Simulation summary

Compound, Space group, Case, experimental value, Theory, Remark, Volume [Å³/atom]
CaTaO3, P4/mbm, -, -, MACE-MPA-0 (machine-learned potential), -, 12.7
V2In, I4/mmm, -1% biaxial strain in the (001) plane, -, r²SCAN, -, 15.7
Sr2AgAuAsPO8, Amm2, -, -, r2SCAN0+SOC, -, 14.5
LiSbS, P2_1/m, -, -, optB88-vdW, -, 24.3
TiSnTe4, P3m1, +0.75% biaxial strain in the (0001) plane, -, LDA, -, 27.7
CsCu4P3, R-3m, -, -, LDA, -, 17.5
LiCo2Si, Fm-3m, -, -, MACE-MPA-0 (machine-learned potential), -, 10.3
AlBN2, Cm, -, -, LDA, -, 8.4
SrZn4, I4/mmm, -, -, SevenNet-l3i5 (machine-learned potential), -, 20.3
Au10ZnAg, C2/m, -, -, GGA-PBEsol, -, 16.7
AuCu I, -, -2.4% uniaxial strain along [001], unstrained AuCu (P4/mmm): volume 14.39 Å³/atom (diffraction), r²SCAN, -, 14.5
TiV2Cu, F-43m, -, -, MS1, -, 13.6
LiTaRuPb, F-43m, -, -, GGA-PBEsol, -, 15.9
Cu3AsS4, P-43m, -, Cu3AsS4 (Pmn21): volume 18.37 Å³/atom (diffraction), r2SCAN-L, -, 18.4
Sc4In3N7, R3m, -3% uniaxial strain along [0001], -, r²SCAN, -, 11.7
TaNb2Al, P4/mmm, -, -, r²SCAN, -, 17.4
Cd6S5Te, P3m1, -, -, GGA-PBEsol, -, 26.1
diamond-cubic germanium, Fd-3m, -, "volume 22.64 Å³/atom (298 K, diffraction)", r2SCAN+D3(BJ), -, 22.6
CoCu, Pm-3m, -, -, EAM (force field), -, 11.7
CuBiZrS4, Imma, at 1 GPa, -, SevenNet-0 (machine-learned potential), -, 22.2
AgCuAl2Se4, I-42m, -, -, r2SCAN+rVV10, -, 22.7
CsLiCdS2, I-4m2, -, -, WC, -, 25.0
AuCoO2, P6_3/mmc, -, -, BLYP+U, -, 11.9
Al5In3, Amm2, -, -, r²SCAN, doubtful: it relaxed to a cell whose proportions differ from the given one's by over 8%, 21.8